Computed values

NiOBr (space group #59) by r²SCAN+rVV10 -> largest atomic moment 0.98 μB, magnetisation 0.24 T, size of the spin polarisation at Fermi level 99 %, lead of parallel spins over the best other order 6 meV per magnetic atom
KCuMnF6 (space group #119) by r2SCAN meta-GGA -> largest atomic moment 3.17 μB, magnetisation 0.28 T, size of the spin polarisation at Fermi level 100 %, lead of parallel spins over the best other order 17 meV per magnetic atom
GdLu2ScO6 (space group #2) by DFT (PBE) -> largest atomic moment 6.77 μB, magnetisation 0.00 T, lead of parallel spins over the best other order -5 meV per magnetic atom
Sr2FeTiO6 (space group Fm-3m) by r²SCAN+U -> largest atomic moment 3.55 μB, magnetisation 0.00 T, size of the spin polarisation at Fermi level 0.0 %, lead of parallel spins over the best other order -16 meV per magnetic atom
Ba2FeO4 (space group Cmce) by r²SCAN+U -> largest atomic moment 3.37 μB, magnetisation 0.44 T, lead of parallel spins over the best other order 1.3 meV per magnetic atom
V3Se7 (space group #12) by DFT (PBE) -> largest atomic moment 0.55 μB, magnetisation 0.04 T, size of the spin polarisation at Fermi level 6 %, lead of parallel spins over the best other order -3 meV per magnetic atom
FePt5Ga2 (space group #65) by r2SCAN meta-GGA -> largest atomic moment 3.35 μB, magnetisation 0.00 T, size of the spin polarisation at Fermi level 0.0 %, lead of parallel spins over the best other order -7 meV per magnetic atom
CsFe2F7 (space group #127) by r²SCAN+U -> largest atomic moment 4.03 μB, magnetisation 0.00 T, lead of parallel spins over the best other order -123 meV per magnetic atom
spinel CaFe2O4 by r²SCAN+U -> largest atomic moment 4.02 μB, magnetisation 0.00 T, lead of parallel spins over the best other order -17 meV per magnetic atom [experimental value: CaFe2O4 (Pnma): ordered moment = 4 μB (for Fe, 4.2 K)]
Li3Mn2GeP (space group P4mm) by DFT (PBE) -> largest atomic moment 3.13 μB, magnetisation 0.00 T, size of the spin polarisation at Fermi level 0.0 %, lead of parallel spins over the best other order -132 meV per magnetic atom
LiCoF4 (space group #14) by DFT (PBE) -> largest atomic moment 2.86 μB, magnetisation 0.00 T, lead of parallel spins over the best other order -127 meV per magnetic atom [experimental value: ordered moment = 3.62 μB (for Co, 2 K, neutron powder diffraction)]
Mo2MnB2 (space group #127) by r2SCAN meta-GGA -> largest atomic moment 2.75 μB, magnetisation 0.00 T, size of the spin polarisation at Fermi level 0.0 %, lead of parallel spins over the best other order -21 meV per magnetic atom
BaGd2O4 (space group Cmcm) by r2SCAN meta-GGA -> largest atomic moment 6.83 μB, magnetisation 0.00 T, lead of parallel spins over the best other order -3 meV per magnetic atom
TlVF3 (space group P63/mmc) by r²SCAN+rVV10 -> largest atomic moment 2.17 μB, magnetisation 0.00 T, lead of parallel spins over the best other order -104 meV per magnetic atom
ReNi2 (space group #194) by r2SCAN meta-GGA -> largest atomic moment 0.59 μB, magnetisation 0.40 T, size of the spin polarisation at Fermi level 14 %, lead of parallel spins over the best other order 16 meV per magnetic atom
Hf4FeP (space group #124) by r2SCAN meta-GGA -> largest atomic moment 1.98 μB, magnetisation 0.09 T, size of the spin polarisation at Fermi level 8 %, lead of parallel spins over the best other order 13 meV per magnetic atom
GdPd2Au (space group #123) by r2SCAN meta-GGA -> largest atomic moment 7.02 μB, magnetisation 0.00 T, size of the spin polarisation at Fermi level 0.0 %, lead of parallel spins over the best other order -7 meV per magnetic atom
MnFeScO4 (space group #74) by HSE06 hybrid DFT -> largest atomic moment 4.04 μB, magnetisation 0.00 T, lead of parallel spins over the best other order -120 meV per magnetic atom
ThCoSi (space group I41md) by r2SCAN meta-GGA -> largest atomic moment 0.77 μB, magnetisation 0.15 T, size of the spin polarisation at Fermi level 1 %, lead of parallel spins over the best other order 10 meV per magnetic atom
Cs2PtCr2S4 (space group Cmme) by DFT (PBE) -> largest atomic moment 2.95 μB, magnetisation 0.00 T, lead of parallel spins over the best other order -217.6 meV per magnetic atom
MgVSiO4 (space group #74) by r²SCAN+U -> largest atomic moment 2.14 μB, magnetisation 0.00 T, lead of parallel spins over the best other order -238 meV per magnetic atom
EuRhAlH (space group #129) by r2SCAN meta-GGA -> largest atomic moment 6.52 μB, magnetisation 1.21 T, size of the spin polarisation at Fermi level 60 %, lead of parallel spins over the best other order 4 meV per magnetic atom
Li2BaEuSb2 (space group #164) by r²SCAN+rVV10 (remark: the magnetic order is undecided) -> largest atomic moment 6.90 μB, magnetisation 0.48 T, size of the spin polarisation at Fermi level 100 %, lead of parallel spins over the best other order 3 meV per magnetic atom
ZnFe2TcO6 (space group #155) by r2SCAN meta-GGA -> largest atomic moment 3.73 μB, magnetisation 0.00 T, lead of parallel spins over the best other order -220 meV per magnetic atom
CoPt3O6 (space group #65) by r²SCAN+U -> largest atomic moment 2.66 μB, magnetisation 0.00 T, lead of parallel spins over the best other order -4 meV per magnetic atom
TlAgTiF7 (space group #4) by r²SCAN+U -> largest atomic moment 0.41 μB, magnetisation 0.00 T, lead of parallel spins over the best other order -58 meV per magnetic atom
Gd2AsF3 (space group P-3m1) by r2SCAN meta-GGA -> largest atomic moment 6.91 μB, magnetisation 0.00 T, lead of parallel spins over the best other order -8 meV per magnetic atom
EuAu2 (space group Imma) by r2SCAN meta-GGA -> largest atomic moment 6.83 μB, magnetisation 1.16 T, size of the spin polarisation at Fermi level 38 %, lead of parallel spins over the best other order 8 meV per magnetic atom
CeMn2SiN (space group Cmcm) by r2SCAN meta-GGA -> largest atomic moment 2.78 μB, magnetisation 0.00 T, size of the spin polarisation at Fermi level 0.0 %, lead of parallel spins over the best other order -69 meV per magnetic atom
ZrCrP (space group P-62m) by r2SCAN meta-GGA -> largest atomic moment 2.38 μB, magnetisation 0.57 T, size of the spin polarisation at Fermi level 36 %, lead of parallel spins over the best other order 51 meV per magnetic atom
Li3Co2Ge2 (space group #166) by r2SCAN meta-GGA -> largest atomic moment 0.96 μB, magnetisation 0.00 T, size of the spin polarisation at Fermi level 0.0 %, lead of parallel spins over the best other order -20 meV per magnetic atom
Mg8Mn3O11 (space group R-3m) by r²SCAN+U -> largest atomic moment 4.24 μB, magnetisation 0.00 T, lead of parallel spins over the best other order -48 meV per magnetic atom